Simulation summary

Formula & Symmetry & Case & Theory & Remark & Result & measured \\
\hline
Ta2Te3 & C2/m & - & HSE06+D3(BJ) & - & theoretical E_gap 0.00 eV & - \\
Nb₃MoCo₄Si₄ & Pm & - & PET-OMat-S (machine-learned potential) & - & formation energy -0.67 eV/atom & - \\
LiCrBr₄ & P2/m & isolated sheet, 2 layers & vdW-DF-C09 & - & magnetization M 0.50 μ_B/atom & - \\
Sr₂CuF₈ & C2/m & - & PBEsol & - & average distance from Sr to its 6 nearest neighbors 2.469 Å & - \\
Y₂Cr₂C₃ & C2/m & - & r2SCAN & - & electronic density of states near the Fermi level (within about 0.4 eV) 0.579 states/eV per atom & - \\
A15 Nb3Ga & Pm-3n & - & r2SCAN & - & mass per unit volume 8.422 g/cm^3; nearest-neighbor distance averaged over all atoms 2.656 Å; lattice parameter a 5.160 Å; average distance from Ga to its 12 nearest neighbors 2.885 Å & a = 5.171 Å (experimental column of Table I) \\
PbZnTe2 & - & neutral Te vacancy (next to 3 Pb) in a sheet, 36-atom cell & optPBE-vdW & doubtful & ionization energy 5.14 eV & - \\
Sn₂Ge₃SiC₂ & Pm & - & r2SCAN & doubtful: the cell and its end members may not have kept one structure & ΔH_mix relative to Ge₅SiC₂ (Pm) and Sn₅SiC₂ (Pm) 11.16 meV atom⁻¹ & - \\
Ba3SrCa2 & P4/mmm & - & WC & - & volume 48.4 Å3/atom & - \\
In₂SbTe & P4/mmm & - & MACE-MPA-0 (machine-learned potential) & - & single-crystal elastic constant C44 16.05 GPa; Poisson's ratio from the Hill-averaged bulk and shear moduli 0.307; polycrystalline longitudinal sound velocity 3.343 km s⁻¹; shear sound speed (polycrystalline) 1.763 km s⁻¹; Debye temperature from elastic wave velocities 189.8 K & - \\
Fr2Zn2Te3 & P-1 & Bi substituting for Te (3-fold site), 1 in 15 & r2SCAN & - & lattice parameter a 4.472 Å; b lattice parameter 7.853 Å; unit-cell edge length c 8.671 Å; average of the 3 shortest interatomic distances from the doping site 2.721 Å; relative change in volume per atom -0.058 % & - \\
YRh₂Zn₃ & P6/mmm & neutral Y vacancy, 36-atom cell & r2SCAN & - & mean radial displacement of the defect's first coordination shell (positive outward) 0.005 Å; largest host-atom relaxation distance 0.060 Å & - \\